DFT results

* (0001) intermetallic Mg4IrCu2 surface (space group R-3m), t_film = 21.1 Å: TASK density of states within about 0.2 eV of the Fermi level 0.459 states/eV per atom
* Cu3La3Mg3As5P (space group P31m): r2SCAN meta-GGA formation energy -1.0 eV/atom
* intermetallic Mg2HfPb (space group P4/mmm): HISS calculated band gap 0.0 eV
* intermetallic ScTi5Co6 (space group C2/m), point defect Zr_Ti (site 2 of 3), 1/10 substitution: r2SCAN meta-GGA lattice constant a 7.436 Å, lattice constant b 12.87 Å, lattice constant c 4.290 Å, mean distance from the doped site to its 8 nearest neighbours 2.666 Å, change in volume per atom 2.032 %
* potassium metatantalate (space group R-3), neutral point defect Li_i, 40-atom supercell: DFT (PBEsol) largest shift of a host atom 0.234 Å
* cubic perovskite strontium metasilicate, point defect Mo_Sr, 1/7 substitution: r2SCAN meta-GGA lattice constant a 3.650 Å, mean distance from the doped site to its 12 nearest neighbours 2.571 Å, change in volume per atom -0.631 %
* Al3Ga3P2As4 (space group Pm), point defect Cd_Ga (site 1 of 3), 16.7% Cd doping: r2SCAN meta-GGA lattice constant a 5.698 Å, lattice constant b 3.920 Å, lattice constant c 12.00 Å, mean distance from the doped site to its 4 nearest neighbours 2.588 Å, change in volume per atom 1.667 %
* CoPtNi3Al3 (space group Pm), neutral C interstitial, 24-atom cell: optB88-vdW density of states within about 0.4 eV of the Fermi level 0.528 states/eV per atom
* SnTeS4 (space group Pmn21), point defect In_Te, 1/4 substitution: SevenNet-0+D3(BJ) (machine-learned potential) substitution energy -1.6 eV
* intermetallic Rh2AgZn3 (space group Cmmm), neutral point defect Ag_Zn (14-fold site), 24-atom supercell: DFT (PBEsol) density of states within about 0.4 eV of the Fermi level 0.260 states/eV per atom
* tantalum titanium carbide (Ta3TiC4) (space group I4/mmm), (100) surface, t_film = 8.8 Å: PET-OMAD-S (machine-learned potential) surface energy 1.7 J/m2
* TaCuAgLiTe4 (space group P222): DFT (PBEsol) (remark: doubtful) mean electronic relative permittivity 6.998, long-wavelength refractive index (mean over directions) 2.645
* magnesium copper gallium selenide (Mg2CuGaSe4) (space group I-42m), point defect S_Se, 1/20 substitution: HSE06 hybrid DFT calculated widest gap near the Fermi level 2.255 eV, calculated gap between filled and empty levels 2.255 eV
* zircon-type ytterbium vanadate: HSE06 hybrid DFT largest spin moment on one atom 0.956 μB
* potassium palladium hydride (K3PdH5) (space group P4/mbm), neutral point defect V_Pd, vs. pure elements, 36 atoms/cell: HSE06 hybrid DFT formation energy 3.9 eV
* GeSi3C (space group R3m), Al substituting for Si (site 3 of 6), 1 in 18: HSE06 hybrid DFT density of states within about 0.4 eV of the Fermi level 0.075 states/eV per atom
* CsCl-type AlOs: HSE06 hybrid DFT (remark: doubtful: it includes the strain energy of another functional's geometry) formation energy -0.5 eV/atom; vs lab value: formation enthalpy = -0.399 eV/atom (powder, direct synthesis calorimetry)
* lithium scandium manganese sulfide (Li2ScMnS4) (space group P2/m), point defect Cd_Sc, 1/4 substitution: PBEsol+DMFT largest lasting moment of a d shell in the paramagnet 3.761 μB, largest instantaneous moment of a d shell 3.911 μB
* platinum nickel arsenide (Pt5NiAs) (space group Pmmm), point defect P_As, 1/4 substitution: MACE-MPA-0 (machine-learned potential) substitution energy -0.6 eV
* (100) intermetallic NbW2Mo8 surface (space group C2/m), t_film = 11.2 Å: PET-OMat-S (machine-learned potential) surface energy 3.4 J/m2
* Cs5CuSb2 (space group R-3m), neutral Sb-on-Cu antisite, 32-atom cell, from the pure elements: DFT-LDA (remark: doubtful: it includes the strain energy of another functional's geometry) formation energy -0.7 eV
* scandium rhenium oxide (Sc6ReO12) (space group R-3): r2SCAN meta-GGA largest spin moment on one atom 0.536 μB
* platinum palladium boride (Pt2PdB) (space group Cmcm), (100) surface, t_film = 5.1 Å: HSE12s calculated band gap 0.0 eV
* cesium strontium magnesium bromide (Cs2SrMgBr6) (space group Fm-3m), point defect La_Sr, 14.3% La doping: r2SCAN meta-GGA lattice constant a 11.32 Å, mean distance from the doped site to its 6 nearest neighbours 3.007 Å, change in volume per atom 0.127 %